formula  space group  case  functional  remark  result  measured
ordered SrHf0.5Zr0.5O3  P2_1/c  (001) plane strained biaxially by +0.8%  r²SCAN  -  strain energy 1.574 meV atom⁻¹; avg. in-plane stress (+ = tension) 2.465 GPa  -
Mg2Cd2CaZnO6  Cm  -  r²SCAN  -  calculated smallest direct gap 1.780 eV  -
GaS (gallium(II) sulfide)  R3m  +1.2% uniaxial strain parallel to [0001]  PBEsol+D3(BJ)  -  electron effective mass 0.40 m₀  -
ordered Si1.5Sn0.25Ge0.25C  P1  (001) plane strained biaxially by +1%  LAK  -  mean density of states in a window of roughly ±0.4 eV centred on EF 0.195 states/eV per atom  -
Al6As  R-3m  -  BLYP  -  cell volume per atom 27.4 A^3/atom  -
ordered Sc0.6In0.4N  I4/mmm  -  MACE-MPA-0 (machine-learned potential)  -  enthalpy of formation -1.03 eV atom⁻¹  -
ordered Mg0.2Cd0.2Zn0.6S  R3m  -  MACE-MPA-0+D3(BJ) (machine-learned potential)  -  elastic constant C44 18.14 GPa  -
Ag2CuSn  P21/m  -1.5% biaxial strain in the (010) plane  PBEsol  -  cell volume per atom 16.6 A^3/atom  -
LaFe3O6  P3m1  -  r²SCAN  not the ground state  net spin moment 1.50 μ_B/atom  -
Ti2HfCN2  P3m1  (11-20) plane strained biaxially by -4.5%  LDA (VWN)  -  mean density of states in a window of roughly ±0.2 eV centred on EF 0.317 states/eV per atom  -
ordered CsCl0.25Br0.75  Cmmm  -  PET-MAD-S 1.6 (machine-learned potential)  -  cell volume per atom 39.1 A^3/atom  -
Na3As-type sodium antimonide  -  +2% uniaxial strain parallel to [1-100]  HSE06@PBE  -  calculated E_gap 0.99 eV  Na3Sb (hexagonal, P63/mmc): band gap = 1.1 eV (n-type photocathode)
spinel cadmium aluminate  -  -  SCAN  -  calculated E_gap 3.17 eV  -
HfSiO4 (hafnium silicate)  C2/m  -  PET-OMat-S (machine-learned potential)  -  cell volume per atom 12.3 A^3/atom  HfSiO4 (I41/amd): volume = 10.73 Å³/atom (diffraction)
monoclinic molybdenum ditelluride  -  (001) plane strained biaxially by +1.5%  PBE+D3(BJ)  -  calculated E_gap 0.00 eV  MoTe2 (P21/m): band gap = 0.01 eV (film, 1 layer, Arrhenius fit of resistance near charge neutrality)
Ni2HgSi  P4/mmm  at 8 GPa  PBE  -  unit-cell edge length a 2.814 Å; lattice parameter c 6.511 Å; density 11.14 g/cm³; mean NN distance 2.471 Å; shortest bond length from Ni to its first coordination sphere 2.357 Å; maximum first-shell bond length around nickel 2.816 Å  -
VHfZrNbO8  I-4  under 1.5 GPa  r²SCAN+D3(BJ)  -  net spin moment 0.17 μ_B/atom  -
Pb3Zr2TiO9  Pm  -  PW91  doubtful: it includes the strain energy of another functional's geometry  enthalpy of formation -2.46 eV atom⁻¹  -
HfTi6N7  I4/mmm  (001) plane strained biaxially by -2%  PET-OMat-S (machine-learned potential)  -  cell volume per atom 9.7 A^3/atom  -
ordered AlP0.5As0.5  R3m  -0.75% uniaxial strain parallel to [11-20]  PBE  -  cell volume per atom 22.1 A^3/atom  -
antiperovskite Ca3SnO  Pm-3m  -  PBEsol  -  unit-cell edge length a 4.780 Å; density 3.877 g/cm³; mean NN distance 2.588 Å  a = 4.83 Å (cubic antiperovskite)
Ta4Ge3C  P-43m  -  PET-OMAD-S (machine-learned potential)  without LO-TO splitting  highest optical phonon frequency at Γ 648 1/cm  -
V3FeSi4  R3  -  MACE-MPA-0 (machine-learned potential)  without LO-TO splitting  highest optical phonon frequency at Γ 423 1/cm  -
bayerite H3AlO3  P21/c  -2% biaxial strain in the (100) plane  PBE0@PBE  -  calculated E_gap 8.43 eV  -
1T-TaS2  P-3m1  +0.5% uniaxial strain along [1-100]  LDA  -  mean density of states in a window of roughly ±0.2 eV centred on EF 0.480 states/eV per atom; mean carrier speed at the Fermi energy 5.473 10⁵ m/s; strain energy 0.312 meV atom⁻¹; longitudinal stress in uniaxial tension (+) or compression (−) 0.916 GPa  -
Ca2In2O5  Ima2  -  PBE  -  cell volume per atom 14.6 A^3/atom  -
NiO (nickel oxide)  -  2D sheet  WC  -  mean density of states in a window of roughly ±0.2 eV centred on EF 0.922 states/eV per atom; spin polarization around the Fermi energy -55.26 %; largest on-site spin moment 0.948 μ_B  -
PbZnSeTe  P3m1  -  PBEsol  doubtful  one-third of the trace of the high-frequency dielectric tensor 9.761; directionally averaged long-wavelength refractive index 3.124  -
CaZn3O4  Amm2  -  PBEsol  doubtful: it relaxed to a cell whose proportions differ from the given one's by over 8%  cell volume per atom 13.1 A^3/atom  -
ScInO3  P6_3/mmc  -  PBEsol  -  cell volume per atom 12.8 A^3/atom  -
ordered In0.2Al0.8P0.6As0.4  R3m  -  rVV10  -  calculated E_gap 1.34 eV  -
CSi5  Cmc2_1  -  LDA  -  calculated E_gap 0.00 eV  -